Simulation summary

BaRhPdSb2 in P4/nmm, (100) surface, 7.0 Å film by r2SCAN meta-GGA → density of states within about 0.2 eV of the Fermi level 0.779 states/eV per atom
tetragonal Ir₃RuSc₄ in No. 139, neutral Ru on the Ir site (site 2 of 2), vs. pure elements, 32 atoms/cell by GGA-PBEsol → defect formation energy 0.92 eV
GdAl2Si2 in P-3m1, neutral Si-on-Al antisite, 30-atom cell by GGA-PBEsol → density of states within about 0.4 eV of the Fermi level 0.698 states/eV per atom, spin polarisation near the Fermi level -53.58 %, net spin moment of the cell 41.95 μB, largest spin moment on one atom 6.967 μB
W2SSeTe2 in P3m1, Bi substituting for Se, 1 in 4 by r²SCAN+rVV10 → lattice constant a 3.393 Å, lattice constant c 13.72 Å, mean distance from the doped site to its 3 nearest neighbours 2.860 Å, change in volume per atom 1.611 %
cubic YB₆ in No. 221, Ta substitutional on Y, sublattice concentration 1/4 by MACE-MPA-0 (machine-learned potential) → substitution energy 4.13 eV
monoclinic Hg₃Se₂Te in No. 9, As substitutional on Te, sublattice concentration 1/6 by r²SCAN+D4 (remark: doubtful: it includes the strain energy of another functional's geometry) → substitution energy 1.03 eV
pyrite-type PbO2 in Pa-3, (110) surface, 5.7 Å film by HSE12s → computed band gap 1.08 eV [measured: bulk PbO2 (β, P42/mnm): optical gap 1.7 eV]
tetragonal MoZr₅(101) slab in No. 123, film 12.7 angstroms in thickness by DFT-LDA (remark: doubtful: the cells may differ in a second way, such as a distortion that only some of them made, so their differences needn't come from the stated change) → work function 3.58 eV
Pb4Se3Te in Cmmm, neutral Se-on-Pb antisite (next to 4 Se and 2 Te), 32-atom cell, from the pure elements by r2SCAN meta-GGA → defect formation energy 2.17 eV
Li2BaSiTe4 in I-42m, (100) surface, 15.0 Å film by SOGGA → electron affinity 4.24 eV
tetragonal AlCo₂Ir₂Ti₂Mg in No. 115 by r2SCAN meta-GGA → density of states within about 0.4 eV of the Fermi level 0.312 states/eV per atom, spin polarisation near the Fermi level 63.23 %, largest spin moment on one atom 1.116 μB
TaSSe, neutral Se vacancy in a sheet, 36-atom cell by optB88-vdW (remark: doubtful) → work function 5.69 eV
trigonal PtB(112̄0) slab in No. 164, film 9.2 angstroms in thickness by HSE06 hybrid DFT → computed band gap 0.00 eV
rhombohedral CrTiC(112̄0) slab in No. 160, film 7.4 angstroms in thickness by r2SCAN meta-GGA → density of states within about 0.2 eV of the Fermi level 0.672 states/eV per atom
B2 RuV by SevenNet-l3i5 (machine-learned potential) → volume 13.7 Å³ per atom [measured: volume 13.37 Å³/atom (diffraction)]
hexagonal Zn₂IrSr(101̄0) slab in No. 194, film 3.7 angstroms in thickness by r2SCAN meta-GGA (remark: doubtful) → work function 3.97 eV
tetragonal CoSc₂Mg in No. 123 by r2SCAN meta-GGA → density of states within about 0.2 eV of the Fermi level 0.407 states/eV per atom, spin polarisation near the Fermi level 38.75 %, largest spin moment on one atom 1.260 μB
rhombohedral OsCsF₆ in No. 166 by DFT-LDA → net moment 0.38 μB per atom
rhombohedral Ga₄Ir₂Sc in No. 166, Zn substitutional on Ga (10-fold site), sublattice concentration 1/16 by HSE06 hybrid DFT → density of states within about 0.4 eV of the Fermi level 0.360 states/eV per atom
tetragonal Al₃Ni₂Nb(110) slab in No. 123, film 8.1 angstroms in thickness by PET-OMat-S (machine-learned potential) → surface energy 1.69 J/m²
tetragonal In₅RuY in No. 123, neutral Ru monovacancy, cell size N_atoms = 28 by r2SCAN meta-GGA → density of states within about 0.4 eV of the Fermi level 0.362 states/eV per atom
L12 MnNi3 in Pm-3m by MS-PBEl → density of states within about 0.4 eV of the Fermi level 0.703 states/eV per atom, spin polarisation near the Fermi level -2.88 %, largest spin moment on one atom 3.556 μB [measured: ordered moment 3.5 μB (for Mn, neutron diffraction)]
tetragonal ordered Ba₀.₂₅Sr₀.₇₅S in No. 123 by HSE06 hybrid DFT → energy of formation -2.31 eV per atom
orthorhombic ZrCs₂O₃ in No. 63, neutral H interstitial, vs. pure elements, 36 atoms/cell by AM05 (remark: doubtful: it includes the strain energy of another functional's geometry) → defect formation energy 2.04 eV
rhombohedral Ta₃TiMg₃N₈ in No. 166, neutral interstitial Mg, vs. pure elements, 30 atoms/cell by GGA-PBEsol → defect formation energy -2.75 eV
Cu2STe in I-42d, (110) surface, 5.8 Å film by r2SCAN meta-GGA → density of states within about 0.2 eV of the Fermi level 0.663 states/eV per atom
La8Ge5As in I-4, neutral Ge vacancy (site 1 of 2), 28-atom cell by r2SCAN meta-GGA → mean outward shift of the defect site's first shell of neighbours 0.064 Å, largest shift of a host atom 0.132 Å
hexagonal Ti₂PBi in No. 194, S substitutional on P, sublattice concentration 1/8 by rev-vdW-DF2 → density of states within about 0.4 eV of the Fermi level 0.525 states/eV per atom
tetragonal SnInMg₂Ba₈ in No. 139 by BLYP → density of states within about 0.4 eV of the Fermi level 0.903 states/eV per atom
orthorhombic Co₂FeB(010) slab in No. 62, film 16.3 angstroms in thickness by GGA-PBEsol → surface energy 3.31 J/m²
Fe5Ge in P-3m1, (11-20) surface, 8.0 Å film by r2SCAN meta-GGA → net moment 2.26 μB per atom
orthorhombic Al₃RuNb₈C₄ in No. 44, neutral C monovacancy (site 2 of 2), vs. pure elements, 32 atoms/cell by HSE06 hybrid DFT (remark: doubtful: it includes the strain energy of another functional's geometry) → defect formation energy 2.95 eV